{"compound": "Nb2K2O3Se3", "space_group": "No. 160", "method": "SevenNet-l3i5 (machine-learned potential)", "min. optical phonon freq. at Γ (imag. as negative) [cm^-1]": -51.54}
{"compound": "PbInAg7Au", "space_group": "No. 6", "method": "MACE-MPA-0 (machine-learned potential)", "ΔHf [eV per atom]": 0.06}
{"compound": "perovskite VSrO3", "method": "RPBE", "remark": "doubtful: it includes the strain energy of another functional's geometry", "ΔHf [eV per atom]": -2.54}
{"compound": "AlGa2N3", "space_group": "No. 8", "method": "DFT (PBEsol)", "atomic volume [Å^3/atom]": 11.1}
{"compound": "GaBPSb", "space_group": "No. 160", "method": "DFT (PBEsol)", "ΔHf [eV per atom]": 0.02}
{"compound": "ZrSi7C8", "space_group": "No. 156", "method": "B3LYP", "calculated band gap [eV]": 2.15}
{"compound": "Ir2GeSi", "space_group": "No. 123", "method": "PET-OMat-S (machine-learned potential)", "min. optical phonon freq. at Γ (imag. as negative) [cm^-1]": -41.92}
{"compound": "V2WNb2C5", "space_group": "R-3m", "system": "+2% biaxial strain in the (0001) plane", "method": "DFT (PBEsol)", "unit-cell parameter a [angstrom]": 3.111, "cell length c [angstrom]": 36.51, "theoretical density [g/cm^3]": 8.652, "average nearest-neighbor distance [angstrom]": 2.156, "minimum first-shell distance around C [angstrom]": 2.119, "longest center-to-vertex distance in the C coordination polyhedron [angstrom]": 2.222}
{"compound": "Ga3AlP2As2", "space_group": "Pm", "system": "-0.8% biaxial strain in the (001) plane", "method": "DFT (PBE)", "unit-cell parameter a [angstrom]": 5.568, "lattice parameter b [angstrom]": 3.944, "cell length c [angstrom]": 7.995, "theoretical density [g/cm^3]": 4.236, "average nearest-neighbor distance [angstrom]": 2.398, "minimum first-shell distance around P [angstrom]": 2.377}
{"compound": "gallium(III) sulfide", "system": "freestanding sheet", "method": "DFT (PBE)", "remark": "doubtful", "VBM depth below vacuum [eV]": 6.52}
{"compound": "β-silicon carbide", "method": "rSCAN", "ΔHf [eV per atom]": -0.36, "lab value": "formation enthalpy -65.3 kJ/mol, or -0.338 eV/atom (cubic, beta, 298.15 K)"}
{"compound": "Li2Rb2AsBr", "space_group": "No. 160", "method": "DFT (PBEsol)", "remark": "doubtful: the gap is so narrow that the bands may be inverted", "electron band mass [m0]": 0.23}
{"compound": "In3ScN4", "space_group": "No. 156", "method": "DFT (PBEsol)", "remark": "doubtful", "relative permittivity εr (electronic contribution, averaged over directions)": 9.348, "isotropically averaged refractive index n(λ → ∞)": 3.057}
{"compound": "In4PAs3", "space_group": "Pmm2", "system": "-2.4% biaxial strain in the (001) plane", "method": "vdW-DF-cx", "elastic strain energy [meV per atom]": 7.713, "average in-plane stress (tensile positive) [GPa]": -1.887}
{"compound": "ZrSiC2", "space_group": "No. 186", "system": "uniaxial strain ∥ [0001]: -1.5%", "method": "MACE-MPA-0 (machine-learned potential)", "elastic strain energy [meV per atom]": 1.895, "uniaxial stress (+ tensile, − compressive) [GPa]": -3.064}
{"compound": "Zn3Cd2MgO6", "space_group": "No. 8", "system": "(100) biaxial strain, ε = +2.4%", "method": "mBJ", "orientationally averaged effective hole mass (harmonic average) [m0]": 1.167}
{"compound": "Cd2STe", "space_group": "No. 160", "system": "1.5 GPa", "method": "Stillinger-Weber (force field)", "atomic volume [Å^3/atom]": 28.3}
{"compound": "AuHgPb8", "space_group": "C222", "method": "AM05", "remark": "doubtful", "D(EF) [states/eV per atom]": 0.438}
{"compound": "ilmenite magnesium metastannate", "method": "r2SCAN+D3(BJ)", "atomic volume [Å^3/atom]": 11.2}
{"compound": "Ir2MoWO8", "space_group": "No. 47", "method": "MACE-MPA-0 (machine-learned potential)", "remark": "doubtful: it relaxed to a cell whose proportions differ from the given one's by over 8%", "atomic volume [Å^3/atom]": 11.7}
{"compound": "Ni2CoFe2Mn", "space_group": "No. 10", "method": "DFT (PBE)", "atomic volume [Å^3/atom]": 11.7}
{"compound": "MoAl", "space_group": "Cmmm", "method": "MACE-MPA-0 (machine-learned potential)", "Hill shear modulus [GPa]": 72.61, "Young's modulus (Voigt–Reuss–Hill average) [GPa]": 194.2, "Poisson's ratio νH in the Hill approximation": 0.338, "vL (polycrystal) [km s⁻¹]": 6.659, "transverse sound velocity vt of the polycrystalline aggregate [km s⁻¹]": 3.298, "Debye temperature ΘD from the average sound velocity [K]": 444.0}
{"compound": "PbCo", "space_group": "No. 221", "system": "with the lattice vectors of CoSn", "method": "PET-OMat-S (machine-learned potential)", "compression modulus [GPa]": 152}
{"compound": "dinickel silicide", "space_group": "No. 225", "method": "DFT (r2SCAN)", "atomic volume [Å^3/atom]": 12.2, "lab value": "Ni2Si (P63/mmc): volume 10.22 Å³/atom (diffraction)"}
{"compound": "Cd2CaAs2", "space_group": "No. 164", "system": "(0001) biaxial strain, ε = -0.5%", "method": "HSE06@PBE", "calculated direct band gap [eV]": 0.828}
{"compound": "GeSi5", "space_group": "Imm2", "method": "DFT (PBEsol)", "unit-cell parameter a [angstrom]": 3.868, "lattice parameter b [angstrom]": 11.60, "cell length c [angstrom]": 5.469, "theoretical density [g/cm^3]": 2.883, "average nearest-neighbor distance [angstrom]": 2.358}
{"compound": "FeMnGe", "space_group": "No. 194", "system": "ε_biax = +1% in the (0001) plane, all other strains zero", "method": "LAK", "mean density of states in a window of roughly ±0.2 eV centred on EF [states/eV per atom]": 0.915, "spin polarization around the Fermi energy [%]": -67.75, "highest spin magnetic moment among all atomic sites [μ_B]": 3.400}
{"compound": "GeBi2SeTe3", "space_group": "Imm2", "method": "PET-OMat-S (machine-learned potential)", "ΔHf [eV per atom]": -0.09}
{"compound": "Cu2SSe", "space_group": "P3m1", "system": "at 10 GPa", "method": "DFT (PBE)", "atomic volume [Å^3/atom]": 16.8}
{"compound": "tungsten triselenide", "space_group": "No. 191", "method": "HSEsol", "calculated band gap [eV]": 0.00}
{"compound": "TiZrSr2O6", "space_group": "No. 123", "method": "SevenNet-0 (machine-learned potential)", "min. optical phonon freq. at Γ (imag. as negative) [cm^-1]": -239.2}
{"compound": "NbTiBa2O6", "space_group": "No. 123", "method": "SevenNet-l3i5 (machine-learned potential)", "atomic volume [Å^3/atom]": 13.8}